Calculated properties

[GGA-PBE] GeO2 (I-4m2, #119): theoretical minimum direct band gap = 3.659 eV; vs experimental value: GeO2 (rutile, P42/mnm): band gap = 4.68 eV
[GGA-PBEsol] Mo (Fm-3m): DOS near E_F (about ±0.2 eV) = 1.225 states/eV per atom, ⟨v_F⟩ = 5.558 10⁵ m/s
[r²SCAN] TiPd2Mg (P4/mmm) (remark: doubtful: the average over energy may be far from the value at the Fermi level itself, and can even change the other way): DOS near E_F (about ±0.2 eV) = 0.824 states/eV per atom
[GGA-PBEsol] MnAuKS2 (I-4m2, #119) (remark: not the ground state): enthalpy of formation = -0.53 eV/atom
[GFN1-xTB (tight binding)] Sn2Ge5Si (I-42m, #121), -2% isotropic strain within the (001) plane: cell volume per atom = 25.3 Å³/atom
[GGA-PBEsol] NiGe (P213, #198): cell volume per atom = 12.8 Å³/atom; vs experimental value: NiGe (Pnma): volume = 13.40 Å³/atom (diffraction)
[DFT-LDA] Ba2ZrTiO6 (Fm-3m), +1% uniaxial strain along [001]: ρ = 6.375 g/cm^3, mean nearest-neighbour (NN) spacing = 2.152 Å, min. Zr–1NN distance = 2.078 Å, maximum first-shell bond length around zirconium = 2.098 Å, average transverse strain = -0.220 %
[r²SCAN] Ru4MoNb3 (Pmmm, #47), external pressure of 20 GPa: a-axis lattice constant = 2.913 Å, b-axis lattice constant = 5.845 Å, cell parameter along the c axis = 6.823 Å, ρ = 11.13 g/cm^3, mean nearest-neighbour (NN) spacing = 2.662 Å, min. Mo–1NN distance = 2.646 Å
[GGA-PBEsol] BiLaO3 (R3c, #161), ε_[0001] = +1%, uniaxial: cell volume per atom = 16.7 Å³/atom
[GGA-PBE] Cd4ZnS5 (Imm2): effective mass of electrons = 0.13 m_e
[r2SCAN+rVV10] MoWP2Br2 (P-6m2, #187): DOS near E_F (about ±0.2 eV) = 0.925 states/eV per atom
[r²SCAN] Ti3FeBi5O15 (Cm, #8): magnetic moment = 0.21 Bohr magnetons per atom